* ScInN2 [P4/mmm], (110) surface, 11.4 Å film: PBEsol surface energy per unit area 1.04 J m⁻²
* CuBiOTe [P4/nmm]: MACE-MPA-0 (machine-learned potential) volume per atom 20.0 Å³/atom
* WMoSe4 [Pmmn]: PBE computed E_g 0.81 eV [experiment: Mo0.5W0.5Se2 (monolayer, P63/mmc): optical gap = 1.65 eV (monolayer, 12 K, photoluminescence)]
* Ru3Ni [Pm-3m]: PET-OMat-S (machine-learned potential) ΔH_f 0.19 eV per atom